orthorhombic Cu2Ge (space group Pnma) | r2SCAN | volume 13.0 Å³ per atom
cubic MgNi2Al (space group Fm-3m) | PBEsol | volume 12.5 Å³ per atom
rhombohedral Ge5S6 (space group R-3m) | r2SCAN+rVV10 (remark: doubtful: it relaxed to a cell whose proportions differ from the given one's by over 8%) | volume 20.3 Å³ per atom
tetragonal Ir5Ni4 (space group I4/mmm) | SevenNet-l3i5 (machine-learned potential) | volume 13.1 Å³ per atom
tetragonal SNF (space group P-421c), at 2 GPa | rev-vdW-DF2 | volume 13.2 Å³ per atom
tetragonal BaAg2Ge2 (space group I4/mmm), +1.6% uniaxial strain along [100] | SevenNet-l3i5 (machine-learned potential) | volume 23.9 Å³ per atom; vs experiment: unstrained BaAg2Ge2 (I4/mmm): volume 22.42 Å³/atom (diffraction)
triclinic Sr3PbCu2O6 (space group P-1), P-1 order with 39% unlike pairs | SevenNet-l3i5 (machine-learned potential) | volume 15.0 Å³ per atom
cubic NaHg (space group Pm-3m), at 4 GPa | PBEsol | volume 21.4 Å³ per atom; vs experiment: NaHg (Cmcm) at ambient pressure: volume 25.26 Å³/atom (diffraction)
hexagonal LiYbSi (space group P-6m2) | MACE-MPA-0 (machine-learned potential) | volume 20.5 Å³ per atom
tetragonal Sc5Sb4Se (space group I4/m) | HSEsol | volume 23.5 Å³ per atom
orthorhombic Zr3NbCN3 (space group Amm2) | TM | volume 11.9 Å³ per atom
orthorhombic Al4SiO4 (space group Cmc21) | r2SCAN | volume 15.5 Å³ per atom